First-principles data

- Sn2Se3 (R-3m): rVV10 C33 46.73 GPa, C44 2.17 GPa, polycrystalline Poisson's ratio ν (Hill average) 0.418
- Pt2RhCo4Ni (P4/mmm): DFT-PBEsol C44 154.1 GPa, polycrystalline Poisson's ratio ν (Hill average) 0.285, polycrystalline longitudinal sound velocity 5.486 km s⁻¹, aggregate shear-wave velocity VS 3.007 km s⁻¹, Debye characteristic temperature from elastic data 433.8 K
- ZnV2O6 (C2), -1% uniaxial strain along [100]: DFT-HSE06 theoretical smallest valence-to-conduction band gap at the same k-point 4.148 eV [experiment: unstrained ZnV2O6 (C2/m): smallest direct gap = 2.6 eV (powder, diffuse reflectance)]
- GeIn4STe6 (P-3m1): rev-vdW-DF2 near-Fermi-level density of states (DOS, window half-width ≈ 0.4 eV) 0.380 states/eV per atom
- ordered TaMn2Ge0.5Si0.5 (P4/mmm), using the V2Mn4GeSi cell parameters: DFT-HSE06 theoretical bandgap 0.0 eV
- beta-GaS, [11-20]–[1-100] shear strain: +6.75%: PET-MAD-S 1.6+D3(BJ) (machine-learned potential) strain energy Es 12.22 meV per atom, stress in shear 2.755 GPa
- ordered Ba1.5Sr0.5GeO3 (P-3m1), (10-10)-plane biaxial strain: -1%: DFT-r2SCAN V/N 18 Å³ per atom
- V3S3Se2Te (P3m1): rev-vdW-DF2 D_calc 5.129 g cm⁻³, average nearest-neighbor distance 2.439 Å, a 3.284 Å, length of lattice vector c 18.53 Å, first-shell ⟨d⟩ at the V site 2.412 Å
- Sr3Al3Ge2NbO14 (P321): DFT-r2SCAN formation energy from the elements -3.0 eV/atom
- Hg5Al2 (I4/mmm), at 2.5 gigapascals: DFT-PBEsol V/N 20 Å³ per atom
- Sr6FeCoC8 (P-1): DFT-HSE06 (remark: doubtful) V/N 19 Å³ per atom
- YCo (Cmcm), on the lattice of YAl: rev-vdW-DF2 near-Fermi-level density of states (DOS, window half-width ≈ 0.2 eV) 1.103 states/eV per atom, average Fermi velocity 2.296 10⁵ m/s, spin polarization ratio near the Fermi energy -13.42 %, largest on-site spin moment 0.888 Bohr magnetons
- Ni5S (C2/m): DFT-PBEsol D_calc 8.560 g cm⁻³, average nearest-neighbor distance 2.213 Å, a 8.094 Å, lattice parameter b 3.799 Å, length of lattice vector c 4.793 Å, β (conventional cell) 121.0 degrees
- HSbSe2 (C2/m): PET-OMat-S+D3(BJ) (machine-learned potential) Hill shear modulus 7.12 GPa, E_VRH 19.08 GPa, polycrystalline Poisson's ratio ν (Hill average) 0.339
- BeMg2Se2Te (P3m1): DFT-r2SCAN V/N 25 Å³ per atom
- SrCd6Zn4 (P-6m2): DFT-r2SCAN V/N 21 Å³ per atom
- Ti2ZnGa3 (Cmmm), uniaxially strained by -1.5% along [100], zero transverse strain: DFT-PBEsol near-Fermi-level density of states (DOS, window half-width ≈ 0.2 eV) 0.437 states/eV per atom, strain energy Es 2.343 meV per atom, applied uniaxial stress (σ > 0 for tension) -3.379 GPa
- ordered Hg0.6Zn0.4Se0.2Te0.1S0.7 (Pm): DFT-r2SCAN V/N 25 Å³ per atom
- NbPt6Zn (P4/mmm): SevenNet-0 (machine-learned potential) formation energy from the elements -0.5 eV/atom
- TiCo (Pm-3m), uniaxial strain ε = -3.6% along [111]: DFT-PBEsol strain energy Es 10.42 meV per atom, applied uniaxial stress (σ > 0 for tension) -7.232 GPa
- Sn2GeSeTe2 (P3m1), (0001)-plane biaxial strain: -3%: DFT-r2SCAN a 4.169 Å, length of lattice vector c 23.27 Å, D_calc 6.108 g cm⁻³, average nearest-neighbor distance 2.862 Å, smallest first-neighbour distance of germanium 2.814 Å, largest Ge–ligand distance in the first coordination shell 3.246 Å
- Cr3Co (Pm-3n), uniaxial strain ε = +0.8% along [001]: HSEsol near-Fermi-level density of states (DOS, window half-width ≈ 0.2 eV) 0.389 states/eV per atom, spin polarization ratio near the Fermi energy 42.66 %, largest on-site spin moment 1.907 Bohr magnetons
- ScCo2Ga4 (R-3m), on the lattice of ScIr2Ga4: DFT-r2SCAN B0 79 GPa
- ZnGaAlS4 (I-4), at 1 gigapascals: DFT (LDA) V/N 19 Å³ per atom
- HgN6 (P21/c), (100)-plane biaxial strain: +1.5%: TPSSh theoretical bandgap 3.3 eV
- ordered CdGe0.5Si0.5P2 (I-4), using the Pb2GeSiP4 cell parameters: LAK near-Fermi-level density of states (DOS, window half-width ≈ 0.2 eV) 0.050 states/eV per atom
- TiNiGeSi (Pmn21): optPBE-vdW V/N 14 Å³ per atom
- RuNiAl2 (P4/mmm): MACE-MPA-0 (machine-learned potential) formation energy from the elements -0.7 eV/atom
- ordered Mg0.25Cd0.25Zn0.5Te (Amm2): DFT-PBEsol electron band mass 0.09 m0
- Rh3Ni3Ru2Al8 (P4/mmm): PET-OMat-S (machine-learned potential) lowest optical-branch frequency at the BZ center (negative for an imaginary mode) 98.91 cm-1
- B19 TiAu martensite, uniaxially strained by +1.5% along [010], zero transverse strain: DFT-PBEsol net spin moment 0.3 μB per atom
- TiNbCo5Pt (Pmm2): DFT-r2SCAN formation energy from the elements -0.2 eV/atom